Calculated properties

compound & space group & system & experimental value & method & remark & result \\
\hline
Ti3W3Al2 & R32, #155 & - & - & OFR2 & - & density of electronic states g(E) within roughly 0.4 eV on either side of the Fermi level 1.019 states/eV per atom \\
Mg4La5Ag & P4/mmm, #123 & - & - & PBEsol & - & density of electronic states g(E) within roughly 0.4 eV on either side of the Fermi level 1.016 states/eV per atom \\
Mg2PN3 & Cmc21, #36 & Ti replacing Mg, 1 out of 12 & undoped Mg2PN3 (Cmc21): band gap 5.0 eV (powder, diffuse reflectance) & HSE06 & - & calculated largest energy gap near the Fermi level 2.205 eV; calculated HOMO-LUMO energy gap ΔE_HL 2.140 eV; total spin magnetic moment of the cell 2 μB; maximum local spin moment 1.360 μB \\
Ir8Pt & I4/mmm, #139 & neutral Ir vacancy (next to 11 Ir and 1 Pt), Ir-rich case, periodic cell with 27 atoms & - & PBEsol & - & formation energy 1.86 eV \\
Zr3Co2Ag & P4/mmm & - & - & LDA & - & average volume per atom 16.3 Å³/atom \\
CdSn3Se4 (10-10) surface & R-3m, #166 & film thickness 6.0 Å & - & r²SCAN & - & electron affinity 4.64 eV \\
Pb6SeTe5 & Pmmm, #47 & - & - & r²SCAN & - & lattice parameter a 4.576 Å; lattice parameter b 6.485 Å; unit-cell parameter c 13.74 Å \\
triclinic CaGe2O5 & - & - & - & DD-PBE0+SOC & - & calculated largest energy gap near the Fermi level 5.702 eV; calculated HOMO-LUMO energy gap ΔE_HL 5.702 eV \\
Nb2NiGe2 (100) surface & C2/m, #12 & film thickness 8.6 Å & - & r²SCAN & - & calculated VBM–CBM gap 0.00 eV \\
Ca10LiIn & P-1 & - & - & PBEsol & - & transverse sound velocity v_t of the polycrystalline aggregate 2.247 km/s; Debye temperature Θ_D from the average sound velocity 224.5 K \\
Nb3Si2 & P4/mbm, #127 & Na replacing Si, 1 out of 12 & - & HSE06 & - & density of electronic states g(E) within roughly 0.4 eV on either side of the Fermi level 0.397 states/eV per atom \\
Nb12Ga6BC5 & P-31m, #162 & - & - & r²SCAN & - & volumetric mass density 7.630 g/cc; ⟨d_NN⟩ 2.346 Å; lattice parameter a 5.454 Å; unit-cell parameter c 13.55 Å; mean bond length at the C site for 6-fold coordination 2.187 Å; mean bond length at the B site for 6-fold coordination 2.223 Å \\
ZrTiSe4 & P2/m & W substituting for Zr, 1 in 4 & - & HSE03 & - & density of electronic states g(E) within roughly 0.4 eV on either side of the Fermi level 0.326 states/eV per atom \\
Ag8As & I4/mmm, #139 & Zn replacing Ag (next to 11 Ag and 1 As), 1 out of 24 & - & PBEsol & - & energy of substitution -0.13 eV \\
GaAlS2Se & Cm & (010) surface, 9.3 Å film & - & r²SCAN & doubtful: the cells may differ in a second way, such as a distortion that only some of them made, so their differences needn't come from the stated change & ionization energy 6.38 eV \\
Fe2Rh8Zn2SnPb3 & I4/mmm, #139 & - & - & r²SCAN & - & density of electronic states g(E) within roughly 0.4 eV on either side of the Fermi level 0.489 states/eV per atom; spin polarisation near the Fermi level -42.65 %; max. Γ phonon freq. (computed cell) 210.0 cm-1; maximum local spin moment 3.418 μB; enthalpy of mixing ΔH_mix from the P4/mmm end members FeRh4ZnPb2 and FeRh4ZnSn2 3.305 meV/atom \\
HgZn3Se4 & P3m1, #156 & Ag replacing Hg, 1 out of 4 & - & r2SCANh & - & calculated HOMO-LUMO energy gap ΔE_HL 0.000 eV \\
Sc2PBi & P63/mmc & (11-20) surface, 7.6 Å film & - & HSE06 & - & calculated VBM–CBM gap 0.00 eV \\
InS (indium monosulfide) & Pnnm, #58 & - & band gap 2.07 eV (β, orthorhombic, indirect) & r²SCAN & - & calculated largest energy gap near the Fermi level 1.772 eV; calculated HOMO-LUMO energy gap ΔE_HL 1.772 eV \\
Ca2Mn3ReO16 & Cm & - & - & PET-OMAD-S+D3(BJ) (machine-learned potential) & - & arithmetic mean of the Voigt and Reuss shear moduli 12.92 GPa; Young's modulus (Voigt–Reuss–Hill average) 32.42 GPa; max. Γ phonon freq. (computed cell) 1026 cm-1; enthalpy of mixing ΔH_mix from the P-3m1 end members CaMn2O8 and CaRe2O8 1.308 meV/atom; ν (Hill average) 0.255 \\
R-niobium(V) oxide & - & As replacing O (next to 2 Nb), 1 out of 30 & undoped Nb2O5 (amorphous): band gap 3.4 eV & HSE06 & - & calculated largest energy gap near the Fermi level 1.632 eV; calculated HOMO-LUMO energy gap ΔE_HL 0.000 eV \\
La3Y2 & R-3m, #166 & - & - & HSE06 & - & density of electronic states g(E) within roughly 0.2 eV on either side of the Fermi level 1.029 states/eV per atom \\
Y3AsS2 & P-3m1 & - & - & PET-OMAD-S (machine-learned potential) & - & softest optical mode frequency at q = 0 (negative if unstable) 107.2 cm-1 \\
Sn2Ge3 & C2/m & Si substituting for Ge (site 2 of 3), 1 in 18 & - & PBEsol & - & density of electronic states g(E) within roughly 0.4 eV on either side of the Fermi level 0.132 states/eV per atom \\
Ti2Te & I4/mmm, #139 & neutral H interstitial, supercell of 27 atoms & - & OFR2 & - & density of electronic states g(E) within roughly 0.4 eV on either side of the Fermi level 0.850 states/eV per atom \\
In3Ga2Al3As8 & Cm, #8 & Zn replacing Ga (site 1 of 2), 1 out of 6 & - & PBEsol & - & energy of substitution 0.69 eV \\
FePt3Ni4 & Immm & (010) surface, 9.4 Å film & - & HSE06 & - & magnetization M 1.03 μ_B/atom \\
SmRuGe & P4/nmm, #129 & - & - & HSE06 & - & magnetization M 2.00 μ_B/atom \\
PtPd2Te3Se3 & R3 & sheet, 3 layers & - & rVV10 & - & cleaving energy 0.83 J/m^2 \\
Na2TcI6 & R-3, #148 & Se replacing I, 1 out of 24 & - & r2SCAN+rVV10 & - & density of electronic states g(E) within roughly 0.4 eV on either side of the Fermi level 0.727 states/eV per atom \\
CaLa2HfO6 & P21/c, #14 & Na replacing Ca, 1 out of 4 & - & r2SCAN+D3(BJ)-ATM & - & calculated largest energy gap near the Fermi level 4.970 eV; calculated HOMO-LUMO energy gap ΔE_HL 0.000 eV \\
IrCo8 & I4/mmm, #139 & - & - & r²SCAN & - & softest optical mode frequency at q = 0 (negative if unstable) 139.0 cm-1 \\